Computed values

formula  space group  system  experiment  method  remark  result
perovskite TiYO3  -  -  -  RPBE  -  enthalpy of formation -3.01 eV atom⁻¹
EuIn2As2  P63/mmc  -  a = 4.207, c = 17.889 Å (90 K, diffraction)  RPBE  -  unit-cell edge length a 4.334 Å; unit-cell parameter c 18.259 Å
zinc-blende aluminum antimonide  -  -  shear modulus 33 GPa (polycrystal, 298 K), Young's modulus 83 GPa (polycrystal, 298 K), Poisson's ratio 0.33 (zincblende), C11 89.4 GPa (ZnS type, single crystal, adiabatic), C12 44.3 GPa (300 K)  AM05  -  shear modulus of a randomly oriented polycrystal 29.8 GPa; Young's modulus (isotropic average) 75.2 GPa; isotropic transverse contraction ratio 0.262; single-crystal elastic constant C11 80.5 GPa; single-crystal elastic constant C12 38.6 GPa; single-crystal elastic constant C13 38.6 GPa
orthorhombic LuLa3Se6  #58  -  -  r²SCANh  -  enthalpy of formation -2.37 eV atom⁻¹
monoclinic Nb2Cs3AsSe11  #9  r2SCAN+rVV10 optimized structure  -  mTASK  -  computed electronic band gap 1.92 eV
Co2B  I4/mcm  -  ordered moment 0.8 μB (tetragonal CuAl2-type, for Co)  HSE  -  spin contribution to the Co magnetic moment 1.82 Bohr magnetons
C15 yttrium dialuminide  -  -  formation enthalpy -151 kJ/mol (298 K)  PET-OMat (a learned potential that was trained on PBE), at its own relaxed structure and not DFT's  -  enthalpy of formation -0.55 eV atom⁻¹
scheelite-type strontium molybdate  -  -  highest zone-centre phonon 887 cm⁻¹ (powder, Raman)  BEEF-vdW  without LO-TO splitting  highest Γ-point phonon frequency 862 cm-1
Heusler Mn2VAl  Fm-3m  -  -  GGA-PBE  -  V/N 12.3 A^3/atom
beta-tungsten oxide (W10O29)  -  -  formation enthalpy -16200 kJ/mol for W20O58 (monoclinic)  r²SCAN  -  enthalpy of formation -2.31 eV atom⁻¹
cubic europium(II) fluoride  -  -  zone-centre LO phonon 347 cm⁻¹ (fluorite, 298 K)  revPBE+D3  the same as its TO mode, since it is a metal in this method  long-wavelength LO phonon frequency ω_LO 162 cm-1
rhombohedral Sn2Na3ClF6  #167  -  -  PBE+D3  -  enthalpy of formation -2.42 eV atom⁻¹
diyttrium carbide electride  #166  -  -  BLYP  -  magnetic moment per atom 0.09 μB per atom
L12 Pt3Sc  -  -  -  r²SCAN+D3  -  magnetic moment per atom 0.00 μB per atom
tetragonal La3Si2  #127  -  -  r²SCAN  -  cohesive energy E_coh 4.93 eV atom⁻¹
Ag7PbP3S12  P21/c  -  volume 21.37 Å³/atom (293 K, diffraction)  AM05  -  V/N 21.3 A^3/atom
thiospinel V2CuS4  -  -  -  HSE  -  spin contribution to the Cu magnetic moment 0.10 Bohr magnetons; spin contribution to the V magnetic moment 1.70 Bohr magnetons
B1 chromium nitride  -  -  a = 4.14 Å (cubic B1 rocksalt, paramagnetic, 300 K)  HSEsol  -  unit-cell edge length a 4.106 Å
Ti3GeC2 MAX phase  -  -  -  HSE06+D3  the same as without the splitting, since it is a metal in HSE06+D3  highest Γ-point phonon frequency including LO-TO splitting 731 cm-1
α-quartz-type gallium arsenate  -  -  a = 4.997, c = 11.386 Å (experimental value quoted from Cambon et al.)  BEEF-vdW  -  unit-cell edge length a 5.118 Å; unit-cell parameter c 11.673 Å
rhombohedral KBOC (K3B6O10Cl)  #160  -  -  r²SCAN  -  computed smallest direct gap 6.12 eV
L12 AuCu3  -  -  bulk modulus 152 GPa  AM05  -  K_0 169 GPa
tetragonal Tl2TeBr6  #128  r2SCAN+rVV10 optimized structure  optical gap 2.06 eV (optical)  PBE0  -  computed smallest direct gap 3.50 eV
alpha-bismuth triborate  -  -  bulk modulus 38 GPa (high-pressure powder XRD)  vdW-DF3-opt2  -  K_0 47 GPa